First-principles data

At the HSE06 level, Ru2Co2Cu2AlGa (P4mm, #99) shows a net moment of 0.62 μB per atom. According to WC, wurtzite beryllium telluride has a bulk modulus of 60 GPa. When BeTe (zinc blende (B3), F-43m) is measured, the bulk modulus is 66.8 GPa (powder, 300 K). According to HSE06, Sr2AgHgBi2 (P3m1) has a calculated band gap of 0.00 eV. At the SCAN level, β-beryllium oxide ((100)-plane biaxial strain: +3%) shows a volume of 7.4 Å³ per atom. Experimentally, unstrained BeO (P42/mnm) has a volume of 6.97 Å³/atom (diffraction). At the PBEsol level, ZrNbCoSi2 (I-4m2, #119) shows an elastic constant C13 of 126.1 GPa, an elastic constant C33 of 279.9 GPa, an elastic constant C44 of 44.35 GPa, a largest spin moment on one atom of 1.031 μB, a Poisson's ratio (Hill average) of 0.355 and a longitudinal speed of sound in a polycrystal of 6.127 km/s. According to PBEsol, RuGa2 (P4/mmm, #123) has a lowest optical phonon at the zone centre (negative if imaginary) of 132.9 cm⁻¹. At the SG4 level, CsCaBi (P4/nmm, #129) (under 3 GPa) shows a volume of 38.6 Å³ per atom. According to HSE06, CsRbBi3 (Fmmm, #69) has a calculated band gap of 0.00 eV. At the PBEsol level, KAgGaBO4 (I-4, #82) shows an energy of formation of -1.66 eV per atom. At the HSE06 level, a two-dimensional crystal of americium oxybromide (remark: doubtful) shows an electron affinity of 4.39 eV. According to PET-OMAD-S (machine-learned potential), YZnGa (P63/mmc) has an energy of formation of -0.61 eV per atom. According to GW (G0W0@r2SCAN), Ca3SiO (Imma, #74) (-1% axial strain in the [100] direction) has a calculated smallest direct gap of 0.928 eV. Experiment gives unstrained Ca3SiO (Imma) a band gap of 0.87 eV (powder, diffuse reflectance). According to PBEsol, NiPtBi2O8 (P2/m, #10) has a volume of 12.1 Å³ per atom. At the mTASK level, HgMg3S3Te (R3m) shows a hole mass (harmonic mean over directions) of 0.351 m_e. At the PET-MAD-S 1.6+D3(BJ) (machine-learned potential) level, C2H4Sb4 (Cc, #9) shows a volume of 20.1 Å³ per atom. According to PBEsol, V9Cu (Cmmm, #65) has a density of states within about 0.2 eV of the Fermi level of 1.466 states/eV per atom.